formula	space group	case	measured	functional	remark	result
lithium bismuth titanium oxide (LiBiTi2O6)	P4mm, no. 99	-	-	r2SCAN	-	lowest optical-branch frequency at the BZ center (negative for an imaginary mode) 64.76 cm-1; mean high-frequency relative permittivity 4.773; isotropically averaged refractive index n(λ → ∞) 2.185; optical birefringence (extraordinary minus ordinary) -0.033
TiTaGaC	P-3m1	+3% biaxial strain in the (0001) plane, other dimensions held	-	r2SCAN	-	lowest optical-branch frequency at the BZ center (negative for an imaginary mode) 72.35 cm-1
lead scandium oxide (Pb3Sc4O9)	R-3, no. 148	in the unit cell of Ba3Sc4O9	-	PBEsol	-	lowest optical-branch frequency at the BZ center (negative for an imaginary mode) -127.5 cm-1
lanthanum nickel antimonide (La2NiSb)	Amm2, no. 38	in the unit cell of Sc2NiSb	-	HSE06	-	lowest optical-branch frequency at the BZ center (negative for an imaginary mode) 28.88 cm-1
Ag2SrI4	C2/m	-	-	PET-OMat-S+D3(BJ) (machine-learned potential)	-	lowest optical-branch frequency at the BZ center (negative for an imaginary mode) 20.67 cm-1
palladium indium antimonide (Pd9InSb2)	P-3m1, no. 164	-	-	PBEsol	-	lowest optical-branch frequency at the BZ center (negative for an imaginary mode) 28.77 cm-1
TiSnPtS6	P3m1	-	-	rVV10	-	lowest optical-branch frequency at the BZ center (negative for an imaginary mode) 22.21 cm-1
α-tin monosulfide	Pnma, no. 62	ε_biax = +2.4% in the (010) plane	unstrained SnS (Pnma): thermal conductivity = 2.42 W/(m K) (single crystal, 300 K, light flash and DSC)	PBEsol	doubtful: it relaxed to a cell whose proportions differ from the given one's by over 8%	lowest optical-branch frequency at the BZ center (negative for an imaginary mode) 35.21 cm-1; average κL at 300 K 1.884 W/mK; isotropic average of the lattice thermal conductivity tensor at 300 K in the absence of isotopic disorder 1.917 W/mK
MgSeO4	I-4	-	-	PBEsol	-	lowest optical-branch frequency at the BZ center (negative for an imaginary mode) 94.30 cm-1; mean high-frequency relative permittivity 2.202; isotropically averaged refractive index n(λ → ∞) 1.484; optical birefringence (extraordinary minus ordinary) 0.006
calcium yttrium gold germanide (CaYAu2Ge2)	P-3m1, no. 164	-	-	PET-OMat-S (machine-learned potential)	-	lowest optical-branch frequency at the BZ center (negative for an imaginary mode) -30.10 cm-1
intermetallic Ti2Co2Cu	Immm, no. 71	-	-	PBEsol	-	lowest optical-branch frequency at the BZ center (negative for an imaginary mode) 100.5 cm-1
zinc gallium tin nitride (ZnGa2SnN4)	I-4, no. 82	-	-	LDA	-	lowest optical-branch frequency at the BZ center (negative for an imaginary mode) 161.8 cm-1